At the GGA-PBEsol level, wurtzite cadmium(II) selenide [P6_3mc] shows an elastic stiffness coefficient c13 of 41.20 GPa, an elastic stiffness coefficient c33 of 84.53 GPa, an elastic stiffness coefficient c44 of 12.05 GPa, a VRH Poisson's ratio of 0.382, a longitudinal sound velocity vl (polycrystalline) of 3.632 km s⁻¹ and a polycrystalline transverse sound velocity of 1.589 km s⁻¹. In the lab, it shows a C13 of 39.26 GPa (wurtzite, single crystal, 298 K, adiabatic), a C33 of 83.55 GPa (hexagonal, single crystal, 298 K), a C44 of 13.17 GPa (hexagonal), a Poisson's ratio of 0.38 (polycrystal, 295 K, from pulse-echo speeds of sound), a longitudinal speed of sound of 3.86 km/s (300 K) and a transverse speed of sound of 1.622 km/s (polycrystal, 295 K, ultrasonic pulse-echo). At the GGA-PBE level, IrPtAgAl [P4mm] shows an elastic stiffness coefficient c13 of 145.1 GPa, an elastic stiffness coefficient c33 of 171.4 GPa, an elastic stiffness coefficient c44 of 65.39 GPa, an unscreened plasma energy averaged over polarisation directions of 5.585 eV, a Drude plasma frequency for light polarized in the basal plane of 6.095 eV and a c-axis Drude plasma frequency of 4.390 eV. According to GGA-PBEsol, Mg3CdZn2Te6 [P3m1] has an elastic stiffness coefficient c13 of 27.38 GPa, an elastic stiffness coefficient c33 of 71.98 GPa, an elastic stiffness coefficient c44 of 11.84 GPa, a VRH Poisson's ratio of 0.343, a longitudinal sound velocity vl (polycrystalline) of 3.559 km s⁻¹ and a polycrystalline transverse sound velocity of 1.740 km s⁻¹. According to GGA-PBEsol, MoZrN2 [P4/mmm] (using the HfZrN2 cell parameters) has an elastic stiffness coefficient c13 of 110.5 GPa, an elastic stiffness coefficient c33 of 461.2 GPa, an elastic stiffness coefficient c44 of 83.07 GPa, a VRH Poisson's ratio of 0.317, a longitudinal sound velocity vl (polycrystalline) of 6.755 km s⁻¹ and a polycrystalline transverse sound velocity of 3.499 km s⁻¹. According to GGA-PBEsol, Ga2CuIn [P4/mmm] has an elastic stiffness coefficient c13 of 62.86 GPa, an elastic stiffness coefficient c33 of 70.07 GPa, an elastic stiffness coefficient c44 of 0.75 GPa, an unscreened plasma energy averaged over polarisation directions of 10.67 eV, a Drude plasma frequency for light polarized in the basal plane of 10.55 eV and a c-axis Drude plasma frequency of 10.89 eV. According to GGA-PBEsol, SnHfO4 [P-421m] has an elastic stiffness coefficient c13 of 154.0 GPa, an elastic stiffness coefficient c33 of 411.2 GPa, an elastic stiffness coefficient c44 of 97.53 GPa, a polycrystalline transverse sound velocity of 3.421 km s⁻¹ and a ΘD (elastic) of 492.9 K. According to GGA-PBEsol, Ga2AlP2As [P3m1] has an elastic stiffness coefficient c13 of 39.30 GPa, an elastic stiffness coefficient c33 of 162.7 GPa and an elastic stiffness coefficient c44 of 41.59 GPa. According to GGA-PBE, ScAlP2 [P3m1] has an elastic stiffness coefficient c13 of 54.78 GPa, an elastic stiffness coefficient c33 of 104.2 GPa, an elastic stiffness coefficient c44 of 11.08 GPa, a VRH Poisson's ratio of 0.382, a longitudinal sound velocity vl (polycrystalline) of 6.263 km s⁻¹ and a polycrystalline transverse sound velocity of 2.736 km s⁻¹. At the GGA-PBEsol level, Al2AsSb [R3m] shows an elastic stiffness coefficient c13 of 33.07 GPa, an elastic stiffness coefficient c33 of 121.9 GPa and an elastic stiffness coefficient c44 of 30.00 GPa. According to DFT-LDA, SnHgSeTe [R3m] has an elastic stiffness coefficient c13 of 50.55 GPa, an elastic stiffness coefficient c33 of 77.95 GPa, an elastic stiffness coefficient c44 of 19.51 GPa, a VRH Poisson's ratio of 0.363, a longitudinal sound velocity vl (polycrystalline) of 3.188 km s⁻¹ and a polycrystalline transverse sound velocity of 1.478 km s⁻¹. According to GGA-PBEsol, Al2PAs [R3m] has an elastic stiffness coefficient c13 of 42.18 GPa, an elastic stiffness coefficient c33 of 153.4 GPa and an elastic stiffness coefficient c44 of 37.42 GPa. At the BLYP level, In2VCS [P-6m2] shows an elastic stiffness coefficient c13 of 26.76 GPa, an elastic stiffness coefficient c33 of 108.1 GPa, an elastic stiffness coefficient c44 of 11.70 GPa, a maximum local spin moment of 1.158 μ_B, a VRH Poisson's ratio of 0.343 and a longitudinal sound velocity vl (polycrystalline) of 4.084 km s⁻¹. According to GGA-PBEsol, CdZnTe2 [P3m1] has an elastic stiffness coefficient c13 of 28.30 GPa, an elastic stiffness coefficient c33 of 86.81 GPa, an elastic stiffness coefficient c44 of 14.63 GPa, a VRH Poisson's ratio of 0.327, a longitudinal sound velocity vl (polycrystalline) of 3.423 km s⁻¹ and a polycrystalline transverse sound velocity of 1.737 km s⁻¹. At the r2SCAN meta-GGA level, chalcopyrite zinc tin diphosphide shows an elastic stiffness coefficient c13 of 54.09 GPa, an elastic stiffness coefficient c33 of 114.4 GPa, an elastic stiffness coefficient c44 of 57.15 GPa, a VRH Poisson's ratio of 0.252, a longitudinal sound velocity vl (polycrystalline) of 5.401 km s⁻¹ and a polycrystalline transverse sound velocity of 3.108 km s⁻¹. According to GGA-PBEsol, L10 PtZn has an elastic stiffness coefficient c13 of 174.4 GPa, an elastic stiffness coefficient c33 of 242.4 GPa, an elastic stiffness coefficient c44 of 90.88 GPa, a VRH Poisson's ratio of 0.338, a longitudinal sound velocity vl (polycrystalline) of 4.430 km s⁻¹ and a polycrystalline transverse sound velocity of 2.192 km s⁻¹. At the rev-vdW-DF2 level, Sr2Bi2Se5 [P-3m1] shows an elastic stiffness coefficient c13 of 25.74 GPa, an elastic stiffness coefficient c33 of 50.99 GPa, an elastic stiffness coefficient c44 of 29.41 GPa and a VRH Poisson's ratio of 0.245.